Simulation summary

NdY<sub>3</sub>S<sub>6</sub> (space group P2<sub>1</sub>/m) by HISS -> computed band gap 2.07 eV
Fe<sub>15</sub>GaGe<sub>4</sub> (space group P4/mmm), silicon substitutional on germanium (site 2 of 2), 25% Si substitution by PBEsol -> density of states N(E) averaged over approximately E<sub>F</sub> ± 0.4 eV 0.831 states/eV per atom, spin polarization around the Fermi energy -50.02 %, net μ<sub>spin</sub> per cell 31.82 Bohr magnetons, maximum atom-resolved spin moment 2.292 Bohr magnetons
CdZnHg<sub>2</sub>STe<sub>3</sub> (space group Amm2) by PBEsol -> polycrystalline transverse sound velocity 1.542 km/s, θ<sub>D</sub>^el 165.5 K
UNi2Sn (space group Fm-3m), (110) surface, 9.0 Å film by PBEsol -> average nearest-neighbor distance 2.604 Å, slab thickness between the outermost nuclei 7.107 Å, smallest interatomic separation 2.554 Å
PtNi3Si4 (space group P21/m) by mBEEF -> density of states N(E) averaged over approximately E<sub>F</sub> ± 0.4 eV 0.277 states/eV per atom
TlGaSe<sub>2</sub> (space group I4/mcm) by SevenNet-0 (machine-learned potential) -> volume 27.8 Å³ per atom [experiment: volume 26.01 Å³/atom (diffraction)]
Ba<sub>3</sub>Mg<sub>2</sub>As<sub>4</sub> (space group C2/m) by PET-OMat-S (machine-learned potential) -> B<sub>0</sub> 37 GPa
YTaCo4B4 (space group P4/mmm), neutral Co vacancy, 40-atom cell, from the pure elements by PBEsol -> defect formation enthalpy ΔH<sub>f</sub> 3.08 eV
Sb2Se3 (space group C2/m) by HSE12 -> computed band gap 0.58 eV [experiment: Sb2Se3 (Pnma): band gap 1.2 eV (300 K)]
(100) Ag<sub>2</sub>Ga<sub>2</sub>SSe<sub>3</sub> surface (space group C2), 16.3 Å thick by PBEsol -> ionization potential (IP) 6.05 eV
ordered BeS<sub>0.5</sub>Se<sub>0.5</sub> (space group P-4m2) by HSE06 -> computed largest eigenvalue gap in the neighborhood of the Fermi level 3.378 eV, computed highest occupied to lowest unoccupied eigenvalue gap 3.378 eV
(001) Pt<sub>3</sub>Sn<sub>4</sub> surface (space group C2/m), 10.8 Å thick by HISS -> computed band gap 0.00 eV
CaLaZnIn, (110) film, about 8 Å thick by r2SCAN -> density of states N(E) averaged over approximately E<sub>F</sub> ± 0.2 eV 0.541 states/eV per atom
Ta3Nb4N7 (space group P3m1), Bi substituting for Ta (site 3 of 3), 11.1% Bi by r2SCAN -> computed highest occupied to lowest unoccupied eigenvalue gap 0.000 eV
Be<sub>3</sub>ZnSe<sub>4</sub> (space group P-43m), bismuth substitutional on selenium, 1/32 substitution by PBEsol -> net μ<sub>spin</sub> per cell 1 Bohr magnetons, maximum atom-resolved spin moment 0.160 Bohr magnetons
Mg<sub>4</sub>RhAu<sub>2</sub>Ag (space group R-3m), neutral antisite rhodium on the magnesium sublattice (next to 3 Ag, 4 Au, 6 Mg and 1 Rh), relative to the pure elements, supercell of 32 atoms by PBEsol (remark: doubtful) -> defect formation enthalpy ΔH<sub>f</sub> 1.34 eV
CuBS<sub>2</sub> (space group I-42d), cobalt substitutional on boron, 1/10 substitution by PBEsol -> net μ<sub>spin</sub> per cell 2 Bohr magnetons, maximum atom-resolved spin moment 1.451 Bohr magnetons
Zr<sub>3</sub>Fe<sub>4</sub>In (space group C2/m) by HSE06 -> computed band gap 0.00 eV
(001) SrZn surface (space group Pnma), 15.5 Å thick by optB88-vdW -> density of states N(E) averaged over approximately E<sub>F</sub> ± 0.2 eV 0.907 states/eV per atom
CsRbHgF6 (space group P3m1), neutral Rb interstitial, 27-atom cell by HSE06 (remark: doubtful: the average over energy may be far from the value at the Fermi level itself, and can even change the other way) -> density of states N(E) averaged over approximately E<sub>F</sub> ± 0.4 eV 0.532 states/eV per atom
Ti6CuSe2 (space group P-62m) by HSE06 -> E<sub>f</sub> -0.62 eV/atom
TiV<sub>2</sub>Ru (space group F-43m) by r²SCAN+SOC -> E<sub>f</sub> -0.31 eV/atom
U2RuC2 (space group I4/mmm), (001) surface, 18.5 Å film by r2SCAN (remark: doubtful) -> specific surface energy 1.90 J/m2
Ca2OS (space group Pmmn) by DD-RSH-CAM -> computed band gap 4.41 eV
Cd<sub>6</sub>S<sub>5</sub>Se (space group Pmmm), iodine substitutional on sulfur (site 3 of 3), 1/20 substitution by r2SCAN -> substitution energy 0.67 eV
Mg<sub>3</sub>ZnPt<sub>6</sub>Si<sub>2</sub> (space group R3m) by rev-vdW-DF2 (remark: doubtful: it includes the strain energy of another functional's geometry) -> energy relative to the composition-weighted average of Mg<sub>2</sub>Pt<sub>3</sub>Si and Zn<sub>2</sub>Pt<sub>3</sub>Si in their R-3m forms -6.682 meV per atom
(110) CoPd<sub>3</sub> surface (space group P4/mmm), 3.8 Å thick by PBEsol+DMFT -> max. long-lived d moment (PM state) 1.935 Bohr magnetons, max. instantaneous d moment 2.021 Bohr magnetons
Hf<sub>3</sub>Zr<sub>4</sub>TaN<sub>8</sub> (space group R-3m), lead substitutional on zirconium (site 1 of 2), 1/8 substitution by PBEsol -> density of states N(E) averaged over approximately E<sub>F</sub> ± 0.4 eV 0.334 states/eV per atom
(100) RuCoNi surface (space group C2/m), 10.5 Å thick by HSE06 -> computed band gap 0.00 eV
Pb<sub>2</sub>Cd<sub>5</sub>Te<sub>7</sub> (space group P1) by HSE06 -> computed largest eigenvalue gap in the neighborhood of the Fermi level 1.538 eV, computed highest occupied to lowest unoccupied eigenvalue gap 1.538 eV
(100) orthorhombic LiInS<sub>2</sub> surface, 13.8 Å thick by HISS -> conduction band minimum below the vacuum level 3.74 eV
ScCo4Al (space group F-43m), Cu substituting for Co, 1 in 16 by PBEsol (remark: doubtful) -> net μ<sub>spin</sub> per cell 11.58 Bohr magnetons